DFT-PBE gives In2O in Pn-3m an average volume per atom of 23.5 A^3/atom.
GFN1-xTB (tight binding) predicts that InP in P-6m2 has a G_VRH of 37.42 GPa, an E_VRH of 98.26 GPa and a ΔE relative to the WZ phase of 154.1 meV atom⁻¹. In the lab, InP (F-43m) shows a shear modulus of 34.3 GPa (isotropic average of measured elastic constants) and a Young's modulus of 89 GPa.
DFT-PBE gives ZrSiO4 in P4/nbm (remark: doubtful) a conduction-band effective mass of 2.07 m_0.
MACE-MPA-0 (machine-learned potential) predicts that bcc Mo has an incompressibility of 307 GPa. Experimentally, Mo (Im-3m) has a bulk modulus of 272.5 GPa (bcc).
DFT-r2SCAN gives Hf2AlN3 in Immm (at 12 GPa) a DOS near EF (about ±0.2 eV) of 0.207 states/eV per atom.
DFT-PBEsol gives rock-salt SnTe in Fm-3m an incompressibility of 47 GPa. As measured, it has a bulk modulus of 37.8 GPa (isotropic average of measured elastic constants).
vdW-DF-cx predicts that GaAsP2S6 in R3 has a conduction-band effective mass of 1.16 m_0.
AM05 predicts that Pd3Pb2Se2 in R-3m has a DOS near EF (about ±0.2 eV) of 0.431 states/eV per atom.
rev-vdW-DF2 predicts that Ge2Sb2O5 in P-3m1 has a unit-cell edge length a of 3.465 Å, a unit-cell parameter c of 12.75 Å, a mass per unit volume of 5.871 g cm⁻³ and a ⟨dNN⟩ of 2.297 Å.
DFT-PBEsol gives VMn in Pm-3m an average Fermi velocity of 5.086 10⁵ m/s.
HSE06@PBE predicts that HfGe2SiO8 in Pmmm has a calculated bandgap energy of 3.46 eV.
SevenNet-0 (machine-learned potential) predicts that HfZr2Ti2N5 in C2/m ((001) biaxial strain, ε = +1%) has an average volume per atom of 11.3 A^3/atom.
rev-vdW-DF2 gives Mo2SSe3 in P3m1 ((0001) biaxial strain, ε = +1%) an εzz (z normal to the (0001) plane) of -0.477 %.
PBE+D3(BJ) gives 2H-SnS2 ((0001) biaxial strain, ε = -1.2%) an average volume per atom of 22.2 A^3/atom.
revPBE predicts that cubic Li3Bi in Fm-3m has a conduction-band effective mass of 0.34 m_0.
SCAN predicts that RhMnS4 in P2_1/c (remark: doubtful) has a DOS near EF (about ±0.4 eV) of 0.103 states/eV per atom.
rev-vdW-DF2 gives a two-dimensional crystal of WTe2 a VBM depth below vacuum of 4.09 eV.
PET-OMat-S+D3(BJ) (machine-learned potential) predicts that CdHg4Te5 in I-4m2 ((100) biaxial strain, ε = +0.75%) has an average volume per atom of 35.4 A^3/atom.
PET-OMAD-S (machine-learned potential) predicts that chalcopyrite CuGaSe2 in I-42d (-0.8% biaxial strain in the (001) plane) has an average volume per atom of 21.4 A^3/atom. As measured, unstrained CuGaSe2 (I-42d) has a volume of 21.76 Å³/atom (293 K, diffraction).
B3LYP gives InAlSb2 in P-4m2 ((110) biaxial strain, ε = +1%) a calculated bandgap energy of 1.49 eV.
vdW-DF-C09 predicts that ZrWMo in Imma (-0.5% biaxial strain in the (001) plane) has an average volume per atom of 18.0 A^3/atom.
MACE-MPA-0 (machine-learned potential) gives VOF in P21/c an energy relative to the R-3 phase of -39.82 meV atom⁻¹.
DFT (LDA) gives GeBi2Se2Te2 in R3m a heat of formation of -0.22 eV per atom.
DFT-PBEsol predicts that Fe6CoNi in Amm2 has a unit-cell edge length a of 2.810 Å, a lattice constant b of 7.915 Å, a unit-cell parameter c of 7.915 Å, a mass per unit volume of 8.542 g cm⁻³, a ⟨dNN⟩ of 2.409 Å and a shortest Ni nearest-neighbour distance of 2.415 Å.
optB88-vdW gives Ta2TiC3 in P-3m1 a DOS near EF (about ±0.2 eV) of 0.312 states/eV per atom.
DFT (LDA) predicts that In3GaSe2S2 in P3m1 (+4.5% biaxial strain in (0001), no Poisson relaxation) (remark: doubtful: it includes the strain energy of another functional's geometry) has a strain energy Es of 55.02 meV atom⁻¹.
DFT-PBE predicts that WMnO4 in Cmmm has an average volume per atom of 11.3 A^3/atom. Measurements on WMnO4 (P2/c) find a volume of 11.53 Å³/atom (diffraction).
DFT-PBEsol predicts that NaLiFe2P2 in P4mm (-0.5% biaxial strain in the (001) plane) has a DOS near EF (about ±0.2 eV) of 0.455 states/eV per atom, a strain energy Es of 0.425 meV atom⁻¹ and a mean in-plane stress (negative in compression) of -0.911 GPa.
DFT-PBE gives NaCl-type SrO (under 8 GPa pressure) a calculated Eg^dir of 3.305 eV. Experimentally, SrO (NaCl type, Fm-3m) at ambient pressure has a smallest direct gap of 5.79 eV (single crystal, 2 K, direct gap at X point).
DFT-PBEsol gives Ga2AsSb in P3m1 (remark: without LO-TO splitting) a maximum zone-center phonon frequency (no LO-TO splitting) of 249 cm-1.
SevenNet-0 (machine-learned potential) predicts that HfSi5N8 in Pm has a G_VRH of 62.96 GPa, an E_VRH of 170.8 GPa, a Poisson's ratio (Voigt–Reuss–Hill average) of 0.357, a polycrystalline longitudinal elastic wave velocity vl of 8.021 km/s, an isotropic aggregate VS of 3.786 km/s and a Debye characteristic temperature from elastic data of 559.7 K.
PBE+D3(BJ) predicts that a two-dimensional crystal of Sb2Te3 has an electron affinity of 4.00 eV.